First-principles data

| formula | symmetry | system | experiment | functional | remark | result |
|---|---|---|---|---|---|---|
| tetragonal NiPtCoRu | P4mm | - | - | WC | - | D(E) averaged from about 0.2 eV below to about 0.2 eV above EF 1.232 states/eV per atom; mean Fermi velocity ⟨vF⟩ 2.900 10⁵ m/s; spin polarization around the Fermi energy -26.63 %; largest on-site spin moment 1.204 μB |
| tetragonal VHfS4 | P-4m2 | - | - | PBEsol | - | D(E) averaged from about 0.2 eV below to about 0.2 eV above EF 0.532 states/eV per atom; spin polarization around the Fermi energy 87.25 %; largest on-site spin moment 1.242 μB |
| monoclinic Ni3PtSi4 | Pm | +1.2% biaxial strain parallel to (010) | - | PBE | - | unit-cell parameter a 5.351 angstrom; b lattice parameter 3.372 angstrom; c 5.835 angstrom; density 7.626 g/cc; nearest-neighbor distance averaged over all atoms 2.331 angstrom; shortest bond length from Ni to its first coordination sphere 2.273 angstrom |
| tetragonal MgO | P4/mmm | - | - | rev-vdW-DF2 | - | effective mass of electrons 0.40 m_0 |
| HfSSe | P3m1 | - | - | rev-vdW-DF2 | - | second-order elastic constant C33 39.28 GPa; second-order elastic constant C44 11.59 GPa |
| CrRh3 | Pm-3m | - | - | LDA | - | total magnetic moment per atom 0.3 Bohr magnetons per atom |
| orthorhombic MoNbO5 | Amm2 | - | - | PBEsol | doubtful | D(E) averaged from about 0.2 eV below to about 0.2 eV above EF 0.268 states/eV per atom |
| MnZnPI | P3m1 | - | - | PBE | not the ground state | enthalpy of formation -0.1 eV/atom |
| tetragonal NiPtMn6 | P4/mmm | - | - | LDA | doubtful | cell volume per atom 11 A^3/atom |
| face-centered cubic Nb | - | - | Nb (Im-3m): volume = 17.98 Å³/atom (diffraction) | PBE | - | cell volume per atom 19 A^3/atom |
| Sr2TlAsI2 | P-6m2 | +1.5% biaxial strain in the (0001) plane | - | PET-MAD-S 1.6 (machine-learned potential) | - | lowest optical phonon frequency at Γ (imaginary shown as negative) 32.96 cm⁻¹ |
| Ba2ZrTiO6 | Amm2 | -1.5% biaxial strain in the (001) plane | - | PBE | doubtful | direction-averaged hole mass mh (harmonic mean) 1.271 m_0 |
| rhombohedral SrCN2 | R-3m | at the lattice parameters of CaCN2 | - | PBEsol | - | direction-averaged hole mass mh (harmonic mean) 0.747 m_0 |
| trigonal Zn2CdS3 | P3m1 | -3% strain applied along the [11-20] axis | - | PBE | - | cell volume per atom 22 A^3/atom |
| trigonal NbTa2C3 | P-3m1 | - | - | MACE-MPA-0 (machine-learned potential) | - | lowest optical phonon frequency at Γ (imaginary shown as negative) 89.76 cm⁻¹ |
| tetragonal TiSnSr2O6 | P4/mmm | - | - | PBEsol | doubtful | effective mass of electrons 0.64 m_0 |
| cubic Al12Ta | Im-3 | - | - | MACE-MPA-0 (machine-learned potential) | - | enthalpy of formation -0.1 eV/atom |
| tetragonal Ga2NiRu | P4/mmm | - | - | revPBE | without LO-TO splitting | top zone-centre optical mode 232 cm⁻¹ |
| monoclinic NbHfN2 | Cm | +2% biaxial strain parallel to (001), zero out-of-plane strain | - | PET-MAD-S 1.6 (machine-learned potential) | - | strain energy per atom 15.58 meV atom⁻¹; mean in-plane normal stress in the tension-positive convention 10.45 GPa |
| cubic TlCoMnNb | F-43m | - | - | r²SCAN | not the ground state | calculated band gap Eg 0.0 eV |
| orthorhombic Hf2CaPbO6 | Pmm2 | at a pressure of 6 GPa | - | HSE06@PBE | - | calculated band gap Eg 4.6 eV |
| IrPt2NiSi4 | Pm | at 16 GPa | - | PBE | - | calculated band gap Eg 0.0 eV |
| WC-type HfS | P-6m2 | - | a = 3.375, c = 3.435 Å (hexagonal) | r²SCAN | - | unit-cell parameter a 3.388 angstrom; c 3.425 angstrom; density 10.27 g/cc; nearest-neighbor distance averaged over all atoms 2.600 angstrom |
| cubic GaAuLi2 | F-43m | - | - | PET-OMAD-S (machine-learned potential) | - | lowest optical phonon frequency at Γ (imaginary shown as negative) 133.8 cm⁻¹ |
| GaInSe2 | - | isolated sheet | - | LDA | doubtful | electron affinity 4.6 eV |
| DyCeFe2Si2 | P4mm | +1% biaxial strain in the (001) plane, other dimensions held | - | PET-OMat-S (machine-learned potential) | - | strain energy per atom 2.802 meV atom⁻¹; mean in-plane normal stress in the tension-positive convention 2.452 GPa |
| hexagonal NiAgFe6 | P-6m2 | - | - | EAM (force field) | - | cell volume per atom 13 A^3/atom |
| HfTa2C3 | Immm | - | - | PET-OMAD-S (machine-learned potential) | without LO-TO splitting | top zone-centre optical mode 655 cm⁻¹ |
| orthorhombic SnTi2Ba3O9 | Cmmm | - | - | rigid-ion Morse (force field) | without LO-TO splitting | top zone-centre optical mode 696 cm⁻¹ |
| monoclinic Ni2PtTiSi4 | Pm | +0.75% strain applied along the [001] axis | - | PET-OMat-S (machine-learned potential) | doubtful: it relaxed to a cell whose proportions differ from the given one's by over 8% | strain energy per atom 0.223 meV atom⁻¹; uniaxial stress σ (positive in tension) 0.728 GPa |
| trigonal Sn6CuAg5 | P-3m1 | -1% biaxial strain parallel to (0001) | - | PBE+D3(BJ) | doubtful | strain energy per atom 2.027 meV atom⁻¹ |
| orthorhombic Sn2CuAg5 | Pmm2 | - | - | PBE | - | enthalpy of formation 0.0 eV/atom |